rev-vdW-DF2 gives anatase TiO$_{2}$ (ε_[001] = -1.5%, uniaxial) an atomic volume of 11.5 Å³ per atom. In the lab, unstrained TiO2 (I41/amd) shows a volume of 11.36 Å³/atom (diffraction).
DFT-PBE predicts that orthorhombic Au$_{2}$Cu$_{2}$In$_{3}$Sn [Pmm2] (+1% biaxial strain parallel to (001)) has a largest Cu–ligand distance in the first coordination shell of 2.914 Å and an out-of-plane strain normal to (001) of -0.946 %.